[DFT-r2SCAN] CdMnSeTe in Cm: highest spin magnetic moment among all atomic sites = 4.166 μ_B
[DFT-PBEsol] barium manganese fluoride (BaMnF₄) in Cmc2₁, ferromagnetic order: highest spin magnetic moment among all atomic sites = 4.460 μ_B [observed: BaMnF4 (Cmc21): ordered moment 4.8 μB (for Mn, neutron diffraction)]